We ran r2SCAN on tetragonal RaPd2P2 in P4/mmm and found that its atomic volume is 21.9 A^3/atom.
We ran r²SCAN+rVV10 on tetragonal Pd2Hg in I4/mmm and found that its atomic volume is 16.4 A^3/atom.
When orthorhombic Ba3RhN3 in Cmcm is calculated with PBEsol, the atomic volume is 20.3 A^3/atom.
We ran r2SCAN on orthorhombic CeNiC2 in Amm2 and found that its atomic volume is 13.2 A^3/atom.
Measurements on Ca(ClO2)2 (Ccce) find a volume of 14.84 Å³/atom (293 K, diffraction). When orthorhombic Ca(ClO2)2 in Ccce is calculated with r²SCAN+rVV10, the atomic volume is 14.0 A^3/atom.
As measured, NaNbO2 (P63/mmc) has a volume of 11.01 Å³/atom (diffraction). When hexagonal NaNbO2 in P63/mmc is calculated with r2SCAN, the atomic volume is 10.9 A^3/atom.
When tetragonal Pt4SiH2 in I4/mmm is calculated with r2SCAN, the atomic volume is 12.5 A^3/atom.
When cubic Mg4Hf3TiRh8 in Pm-3m is calculated with PBEsol, the atomic volume is 15.3 A^3/atom.
We ran r²SCAN+rVV10 on hexagonal CsCaBr3 in P63/mmc and found that its atomic volume is 36.2 A^3/atom.
Experiment gives PbCO3 (Pnma) a volume of 13.54 Å³/atom (diffraction). When rhombohedral PbCO3 in R3m is calculated with r²SCAN+rVV10, the atomic volume is 12.8 A^3/atom.
When cubic YMn2H6 in F-43m is calculated with r2SCAN, the atomic volume is 8.2 A^3/atom.
We ran r²SCAN+U on CoGaO3 in R-3 and found that its atomic volume is 9.1 A^3/atom.